Ga2LuLaO6 (R32) by MACE-MPA-0 (machine-learned potential) => mean atomic volume 11.6 A^3/atom
LaTaO4 (I41/a), (101) surface, 14.6 Å film by HSE06 => calculated bandgap energy 5.25 eV
IrYSi (Pnma), (0 1 0)-oriented surface, 6.3-Å-thick slab by HSE06 => calculated bandgap energy 0.00 eV [experiment: bulk IrYSi (Pnma): band gap 0 eV (a metal, no gap)]
PdNbSi (Pnma), (0 1 0)-oriented surface, 7.5-Å-thick slab by rMS-RPBEl => near-Fermi-level density of states (DOS, window half-width ≈ 0.2 eV) 0.725 states/eV per atom
VCaGe3 (P6_3/mmc), (11-20)-oriented surface, 6.1-Å-thick slab by HSE06 => electron work function 4.63 eV
WMo2S4Te2 (Cm) by rVV10 => softest optical mode frequency at q = 0 (negative if unstable) 84.41 1/cm
polonium tetraiodide (P-1), point defect Se_I (2-fold site), 1/24 substitution by r²SCAN+D3(BJ) => total magnetic moment per cell 1 μB, maximum spin magnetic moment on a single atom 0.491 μB
Pd4SrSi2 (P4_2/mnm), (0 0 1)-oriented surface, 7.5-Å-thick slab by LDA => electron work function 3.56 eV
MnFeCo5 (P2/m) by MEAM (force field) => B0 186 GPa
Hf5ScN6 (C2/m), neutral point defect V_Hf (site 3 of 3), supercell size: 36 atoms, reference: pure elements by SCAN+rVV10 (remark: doubtful: it includes the strain energy of another functional's geometry) => formation energy 1.94 eV
Mg4RbSb3 (R-3m), neutral point defect Rb_i, 32-atom supercell by PBEsol (remark: doubtful) => total magnetic moment per cell 0.356 μB, maximum spin magnetic moment on a single atom 0.028 μB
CoMnTe2 (P-4m2), 2D slab, 3 monolayers by r²SCAN+rVV10 => total magnetic moment per atom 1.34 μB per atom
Sn2PbRb2Se4 (C2/m) by HSE06 => formation energy -0.77 eV/atom
Zn4Mg5 (I4/mmm) by r²SCAN+D3(BJ)-ATM => near-Fermi-level density of states (DOS, window half-width ≈ 0.2 eV) 0.327 states/eV per atom
Sn2HfSiO8 (I-4m2), point defect Ga_Si, 1/4 substitution by PBEsol => total magnetic moment per cell 0.994 μB, maximum spin magnetic moment on a single atom 0.078 μB
La6ZrO12 (R-3), neutral Cu interstitial, 38-atom cell, from the pure elements by LDA (remark: doubtful: it includes the strain energy of another functional's geometry) => formation energy -1.72 eV
NiLu2BaO5 (Immm) by r2SCAN => mean atomic volume 13.2 A^3/atom [experiment: NiLu2BaO5 (Pnma): volume 13.13 Å³/atom (diffraction)]
SnAuHf4N2 (P-6m2), (11-20)-oriented surface, 6.5-Å-thick slab by PBEsol => near-Fermi-level density of states (DOS, window half-width ≈ 0.2 eV) 0.575 states/eV per atom
In7Mg2 (P-31m) by PBEsol (remark: doubtful: the k-mesh, or the interpolation on it, may be too coarse) => near-Fermi-level density of states (DOS, window half-width ≈ 0.2 eV) 0.290 states/eV per atom
TaRuO4 (I41md) by HSE06 (remark: doubtful: it includes the strain energy of another functional's geometry) => formation energy -2.13 eV/atom
ZnS2C2O6F6 (R-3) by HSEsol => calculated direct band gap 8.234 eV
Al4GaP2As3 (I-4m2), (1 0 0)-oriented surface, 5.9-Å-thick slab by HSE06 => calculated bandgap energy 0.98 eV
MnCoPd3Ni3 (P4mm), Zn substituting for Ni (next to 2 Co, 2 Mn, 6 Ni and 2 Pd), 1 in 12 by AM05 => near-Fermi-level density of states (DOS, window half-width ≈ 0.4 eV) 1.180 states/eV per atom, spin polarization P close to the Fermi level -49.96 %, total magnetic moment per cell 32.34 μB, maximum spin magnetic moment on a single atom 3.513 μB
SnMgCa (Pnma), point defect Cd_Mg, 25% Cd doping by r2SCAN => near-Fermi-level density of states (DOS, window half-width ≈ 0.4 eV) 0.142 states/eV per atom
Ga4Rh5Fe (P4/mmm), (1 1 0)-oriented surface, 6.3-Å-thick slab by r2SCAN => mean nearest-neighbour (NN) spacing 2.542 Å, vertical distance between the film's topmost and bottommost nuclei 4.539 Å, closest atom–atom distance 2.492 Å
CoFe3Mn (Imm2), (1 1 0)-oriented surface, 7.9-Å-thick slab by PBEsol (remark: doubtful) => mean nearest-neighbour (NN) spacing 2.373 Å, vertical distance between the film's topmost and bottommost nuclei 5.934 Å, closest atom–atom distance 2.333 Å
ScNb2O6 (P21/c), (001) surface, 5.7 Å film by PBEsol+DMFT => largest long-lived d-shell local moment in the paramagnetic state 0.166 μB, highest instantaneous on-site magnetic moment of the d electrons 1.419 μB, quasiparticle mass enhancement 1/Z 1.202
2H-copper(I) aluminate, (10-10)-oriented surface, 12.3-Å-thick slab by PBEsol => calculated bandgap energy 1.50 eV
AgAu2Nb (Cm), neutral point defect Au_i, supercell size: 36 atoms, reference: pure elements by r²SCAN+SOC (remark: doubtful: it includes the strain energy of another functional's geometry) => formation energy 3.51 eV
GaIrMn2 (P4/mmm), point defect Ge_Ga, 1/8 substitution by BEEF-vdW (remark: not the ground state; doubtful: the average over energy may be far from the value at the Fermi level itself, and can even change the other way) => near-Fermi-level density of states (DOS, window half-width ≈ 0.4 eV) 0.831 states/eV per atom, spin polarization P close to the Fermi level 1.82 %
VNbB (I4/mmm), (1 0 0)-oriented surface, 8.2-Å-thick slab by optB88-vdW (remark: doubtful: it includes the strain energy of another functional's geometry) => surface energy 3.38 J m-2
CrSc2C2 (C2/m), (0 0 1)-oriented surface, 22.0-Å-thick slab by vdW-DF3-opt1 => near-Fermi-level density of states (DOS, window half-width ≈ 0.2 eV) 0.645 states/eV per atom